DFT results

At the DFT (PBEsol) level, rock salt rubidium hydride (Fm-3m) shows a polycrystalline shear modulus in the Voigt-Reuss-Hill approximation of 9.12 GPa, a Young's modulus (Voigt–Reuss–Hill average) of 21.98 GPa, an elastic stiffness c11 of 28.17 GPa, an elastic stiffness c12 of 4.57 GPa, an elastic stiffness c44 of 7.67 GPa and a highest zone-center phonon frequency of the computed cell of 577.3 cm^-1. According to r²SCAN+D4, silicon phosphide (C2/m) (+3% uniaxial strain along [010]) has an energy relative to the unstrained structure of 8.763 meV per atom and a stress along the uniaxial loading direction (positive for tension) of 4.432 GPa. According to DFT-LDA, ordered Cd₀.₇₅Hg₀.₂₅S₀.₂₅Te₀.₇₅ (P3m1) (-1.5% uniaxial strain along [11-20]) has a mean atomic volume of 31 Å3/atom. At the DFT (PBEsol) level, Mn2 Ni1 Pt9 (P-3m1) (+1.6% biaxial strain in the (0001) plane) shows a DOS within ~0.4 eV of EF of 1.115 states/eV per atom, a spin polarization P close to the Fermi level of 0.45 %, a maximum spin magnetic moment on a single atom of 3.761 Bohr magnetons, an energy relative to the unstrained structure of 9.909 meV per atom and an average of the two in-plane principal stresses (tension taken as positive) of 6.607 GPa. At the DFT (PBEsol) level, Hf1 Lu3 Pd4 (Cm) (+0.8% uniaxial strain along [001]) shows a wavenumber of the lowest-lying optical phonon at the Brillouin zone centre (negative if imaginary) of 24.19 cm^-1. According to PBEsol+D3(BJ), alpha-nitrogen (Pa-3) (at 4.5 GPa) has a calculated electronic band gap of 6.4 eV. Experiment gives N2 (Pa-3) an optical gap of 8.5 eV (film, 6 K, VUV absorption). According to DFT (PBEsol), K4Cu4Se3S (Imm2) has a transverse sound velocity vt of the polycrystalline aggregate of 2.505 km/s and a Debye temperature ΘD from the average sound velocity of 291.2 K. At the r2SCAN meta-GGA level, Al1 B1 N2 (R3m) (+1.5% uniaxial strain along [0001]) shows an energy relative to the unstrained structure of 3.743 meV per atom and a stress along the uniaxial loading direction (positive for tension) of 10.10 GPa. According to r2SCAN meta-GGA, Cu1 Ni1 Y1 Zn1 (R3m) has an in-plane ρλ product of 8.298 10⁻¹⁶ Ω m² and a bulk resistivity × MFP, c direction of 16.99 10⁻¹⁶ Ω m². According to r²SCAN+D3(BJ), Au1 Ga1 Te2 (P1) (+0.5% biaxial strain in the (001) plane) has a lattice parameter a of 4.361 Å, a unit cell dimension b of 7.536 Å, a cell parameter along the c axis of 8.154 Å, a mass per unit volume of 7.311 g cm⁻³, a mean distance to the closest neighbouring atom of 2.576 Å and a minimum distance from Au to its nearest neighbors of 2.506 Å. At the DFT (PBEsol) level, Hg1 Na2 O2 (I4/mmm) (-1% uniaxial strain along [100]) (remark: without LO-TO splitting) shows a maximum zone-center phonon frequency (no LO-TO splitting) of 621 cm^-1. At the optB88-vdW level, ScInTe3 (P21/m) shows a mean atomic volume of 35 Å3/atom. According to GW (G₀W₀@HSE06), As1 Au1 K2 (Cmcm) has a calculated minimum direct band gap of 1.928 eV. According to r2SCAN meta-GGA, ordered InP₀.₅Sb₀.₅ (Cm) has a mass per unit volume of 5.268 g cm⁻³, a mean distance to the closest neighbouring atom of 2.630 Å, a lattice parameter a of 14.57 Å, a unit cell dimension b of 4.402 Å, a cell parameter along the c axis of 7.637 Å and a cell angle beta (conventional cell) of 100.1 °. At the PBEsol+DMFT level, B19 MoIr (Pmma) shows a max. long-lived d moment (PM state) of 0.061 Bohr magnetons, a largest instantaneous d-shell moment m_inst of 1.758 Bohr magnetons and a m*/m_band of 1.071. At the HSE06 hybrid DFT level, ordered Pb₂CdSe₂.₅Te₀.₅ (P-3m1) (+1.5% biaxial strain in the (0001) plane) shows a calculated electronic band gap of 0.9 eV. According to DFT (PBEsol), Ru2Cu2Co (Immm) has an enthalpy of formation of 0.2 eV per atom. At the DFT (PBEsol) level, F2 Hf1 O3 Sr2 (P4/nmm) shows a mean atomic volume of 15 Å3/atom. According to GFN1-xTB (tight binding), B2NP (Pmn21) has a transverse sound velocity vt of the polycrystalline aggregate of 7.737 km/s and a Debye temperature ΘD from the average sound velocity of 1228 K. At the DFT (PBEsol) level, B2 C1 Cu2 La1 (I4/mmm) shows a wavenumber of the lowest-lying optical phonon at the Brillouin zone centre (negative if imaginary) of 136.6 cm^-1. According to r2SCAN meta-GGA, H2 S1 Sr2 (I4/mmm) (on the lattice of Ba2SH2) (remark: without LO-TO splitting) has a maximum zone-center phonon frequency (no LO-TO splitting) of 864 cm^-1. At the DFT-LDA level, CdZnSc4O8 (F-43m) shows a hole effective mass (harmonic mean over directions) of 0.914 m_e. According to SevenNet-0 (machine-learned potential), TaWMo2 (C2/m) has a wavenumber of the lowest-lying optical phonon at the Brillouin zone centre (negative if imaginary) of 72.05 cm^-1. According to DFT (PBEsol), Cu1 Ga1 Mg2 Te4 (I-42m) has a hole effective mass (harmonic mean over directions) of 0.257 m_e, a polycrystalline shear modulus in the Voigt-Reuss-Hill approximation of 16.26 GPa, a Young's modulus (Voigt–Reuss–Hill average) of 43.49 GPa, an elastic stiffness c11 of 57.13 GPa and an elastic stiffness c12 of 38.06 GPa. At the r²SCAN+SOC level, Al2 B1 Ga1 Sb4 (Pm) shows a calculated minimum direct band gap of 0.415 eV. At the r²SCAN+D3(BJ) level, 1T-niobium disulphide shows a lattice parameter a of 3.371 Å, a cell parameter along the c axis of 5.892 Å, a mass per unit volume of 4.498 g cm⁻³, a mean distance to the closest neighbouring atom of 2.473 Å and an average bond length from S to its 3 closest atoms of 2.473 Å. Experimentally, NbS2 (P-3m1) has a = 3.42, c = 5.938 Å (film, 293 K, synchrotron powder XRD). Experimentally, NbS2 (rhombohedral, R3m) has a density of 4.4 g/cm³ (298 K). According to AM05, Cu1 Ni1 Rh1 (P4mm) has a DOS within ~0.2 eV of EF of 1.403 states/eV per atom, a spin polarization P close to the Fermi level of -22.73 % and a maximum spin magnetic moment on a single atom of 0.615 Bohr magnetons. According to r²SCAN+D4, ordered Mg₂NCl₀.₅I₀.₅ (R-3m) has a calculated minimum direct band gap of 1.096 eV. According to r²SCAN+D3(BJ)-ATM, As1 Ga3 In3 P3 Sb2 (Cm) has a hole effective mass (harmonic mean over directions) of 0.139 m_e and an alloy formation enthalpy from the Cm parent compounds In₃Ga₃Sb₂P₄ and In₃Ga₃Sb₂As₄ of 0.930 meV per atom. According to HSE06 hybrid DFT, In1 Pd7 (I4/mmm) (+1% uniaxial strain along [100]) (remark: without LO-TO splitting) has a maximum zone-center phonon frequency (no LO-TO splitting) of 207 cm^-1. According to r2SCAN meta-GGA, BaAgSeF (P4/nmm) (+2% uniaxial strain along [100]) has a mean atomic volume of 23 Å3/atom. At the DFT (PBEsol) level, Y2Ni6B (Fm-3m) shows an enthalpy of formation of -0.4 eV per atom.